O6Pb2TiZr (space group Amm2)
functional: r2SCAN
formation energy: -2.66 eV per atom

Cs2Te3 (space group Cmc2_1)
functional: revTPSS
remark: doubtful: it includes the strain energy of another functional's geometry
formation energy: -0.82 eV per atom

Ti3Co3SiGe2 (space group P-6)
functional: r2SCAN
remark: doubtful: it includes the strain energy of another functional's geometry
formation energy: -0.62 eV per atom

ordered Sn0.5Ge0.5O2 (space group Cmmm)
functional: PBE+D3(BJ)
remark: doubtful: it includes the strain energy of another functional's geometry
formation energy: -1.51 eV per atom

ilmenite CoO3Ti
functional: r²SCAN+rVV10
remark: doubtful: it includes the strain energy of another functional's geometry
formation energy: -2.52 eV per atom
lab value: formation enthalpy = -1207 kJ/mol (298 K)

ordered Ga0.25Al0.75N (space group P3m1)
functional: PET-OMat-S (machine-learned potential)
formation energy: -1.22 eV per atom

CoFeNiW (space group Cmme)
functional: LDA
formation energy: -0.09 eV per atom

GaIn5N6 (space group P31m)
functional: PET-MAD-S 1.6+D3(BJ) (machine-learned potential)
formation energy: -0.25 eV per atom

AlInN5Sc3 (space group R3m)
functional: PBE
remark: doubtful: it includes the strain energy of another functional's geometry
formation energy: -1.26 eV per atom

GeSe2 (space group Ibam)
functional: LDA
remark: doubtful: it includes the strain energy of another functional's geometry
formation energy: -0.14 eV per atom
lab value: GeSe2 (phase not stated): formation enthalpy = -93.2 kJ/mol (298.15 K)

InGaSeTe (space group P3m1), sheet, 1 layer
functional: PBEsol+D3(BJ)
remark: doubtful: it includes the strain energy of another functional's geometry
formation energy: -0.18 eV per atom

InGaS2 (space group Pmn21)
functional: PBE
remark: doubtful: it includes the strain energy of another functional's geometry
formation energy: -0.56 eV per atom

V2TaNbO8 (space group C222)
functional: r2SCAN
formation energy: -2.86 eV per atom

wakefieldite (O4VY)
functional: RPBE
remark: doubtful: it includes the strain energy of another functional's geometry
formation energy: -2.92 eV per atom

aktashite (As4Cu6Hg3S12)
functional: SevenNet-l3i5+D3(BJ) (machine-learned potential)
formation energy: -0.25 eV per atom

α-Si2Sr
functional: PBEsol
formation energy: -0.42 eV per atom
lab value: Si2Sr (I41/amd): formation enthalpy = -120.9 kJ/mol (298 K, Knudsen effusion mass spectrometry and weight loss)